DFT results

Within r2SCAN, Nb2VW [P4/mmm] is found to have a lowest optical phonon at the zone centre (negative if imaginary) of 123.6 cm⁻¹.
tetragonal SrPt3B [P4mm] was studied in r2SCAN, where its density of states within about 0.2 eV of the Fermi level equals 0.340 states/eV per atom, its shear modulus (Hill average) equals 50.55 GPa, its Young's modulus (Hill average) equals 137.0 GPa, its elastic constant C11 equals 213.6 GPa, its elastic constant C12 equals 139.2 GPa and its elastic constant C13 equals 123.3 GPa.
Within PET-OMAD-S+D3(BJ) (machine-learned potential), KSrP [P4/nmm] is found to have a lowest optical phonon at the zone centre (negative if imaginary) of 32.12 cm⁻¹.
Within r2SCAN, orthorhombic La3Cd4 [Immm] is found to have a formation energy of -0.36 eV per atom.
triclinic C8H8OS2 [P-1] (+1% isotropic strain within the (001) plane) was studied in rVV10 (remark: doubtful), where its mean electron effective mass equals 4.24 electron masses.
Within r2SCAN, cubic BaFeO3 [Pm-3m] is found to have a volume of 12.2 Å³ per atom. In the lab, BaFeO3 (R3m) shows a volume of 13.08 Å³/atom (293 K, diffraction).
WNi3 [Pmmn] was studied in HSE06, where its density of states within about 0.4 eV of the Fermi level equals 0.402 states/eV per atom, its shear modulus (Hill average) equals 108.8 GPa, its Young's modulus (Hill average) equals 288.1 GPa, its Poisson's ratio (Hill average) equals 0.324, its longitudinal speed of sound in a polycrystal equals 5.667 km/s and its transverse speed of sound in a polycrystal equals 2.892 km/s.
LuWO4 [Cmmm] (on the lattice of ScWO4) was studied in LDA, where its density of states within about 0.2 eV of the Fermi level equals 0.287 states/eV per atom.
tetragonal ZnIn2GeO6 [P4/mmm] was studied in PBEsol, where its volume equals 10.9 Å³ per atom.
orthorhombic PdAg [Pmmn] was studied in EAM (force field), where its bulk modulus equals 137 GPa.
Within MACE-MPA-0 (machine-learned potential), tetragonal Ti2FeNi9 [P4/mmm] is found to have an elastic constant C44 of 124.6 GPa, a Poisson's ratio (Hill average) of 0.290, a longitudinal speed of sound in a polycrystal of 6.413 km/s, a transverse speed of sound in a polycrystal of 3.489 km/s and an elastic Debye temperature of 511.8 K.
Within HSE06, SrMg2P2 [I4/mmm] (on the lattice of BaMg2P2) is found to have a mean electron effective mass of 0.30 electron masses.
Within LDA, Rh6NiCu [C2/m] is found to have a density of states within about 0.2 eV of the Fermi level of 1.385 states/eV per atom, a spin polarisation near the Fermi level of -4.18 % and a largest spin moment on one atom of 0.398 μB.
Within CHGNet 0.3.0 (machine-learned potential), tetragonal Mn4Ni5 [I4/mmm] (+1.5% isotropic strain within the (001) plane) (remark: not the ground state) is found to have a volume of 12.0 Å³ per atom.
rhombohedral LiSbO3 [R-3c] was studied in PBEsol+U, where its volume equals 10.5 Å³ per atom. In experiments on LiSbO3 (Pnna), the volume is 10.78 Å³/atom (diffraction).
monoclinic Ag3Cu5 [P2/m] (+3% equibiaxial strain in (001), other strain components zero) was studied in r2SCAN, where its energy relative to the unstrained cell equals 18.36 meV/atom and its mean in-plane stress, positive in tension equals 6.938 GPa.
tetragonal Mn4FePtNi4 [P4/m] was studied in PET-OMat-S (machine-learned potential), where its volume equals 12.7 Å³ per atom.
Within LDA, rhombohedral Na2LiAg3C6 [R32] is found to have a hole mass (harmonic mean over directions) of 1.480 m_e.
Within r2SCAN, Ti3Mo3CN2 [P31m] is found to have a density of 7.088 g/cm³, a mean distance to the nearest neighbour of 2.083 Å, a lattice constant a of 5.202 Å, a lattice constant c of 4.713 Å and a mean distance from the Mo site to its 3 nearest neighbours of 2.122 Å.
chalcopyrite CuGaS2 was studied in SCAN0, where its calculated smallest direct gap equals 3.075 eV. In the lab, it shows a band gap of 2.5 eV (chalcopyrite, 298 K).
A 2D sheet of NiCl2 was studied in PBEsol, where its largest spin moment on one atom equals 1.446 μB.
Within HSE03, Cr2HfZr2S8 [C2/m] is found to have a net magnetic moment of 0.49 μB per atom.
Within PBEsol, monoclinic Cu2CdSiS2Se2 [C2] ([100], [010] shear strain component = +0.75%) is found to have a mean electron effective mass of 0.11 electron masses.
triclinic C4H12P10S8 [P-1] (at 1 gigapascals) was studied in HSE06+D3(BJ), where its calculated band gap equals 0.85 eV.